PBEsol predicts that the iron aluminum silicide Fe3Al2Si4 in Cmcm has a unit-cell parameter a of 3.629 Å, a lattice parameter b of 12.101 Å and a cell length c of 9.975 Å. Experimentally, it has a = 3.669, b = 12.385, c = 10.147 Å (293 K, diffraction, on the paper's own axes).

rev-vdW-DF2 gives BaIrO3 in Pm-3m a unit-cell parameter a of 4.035 Å. In the lab, it shows a = 4.101 Å (diffraction).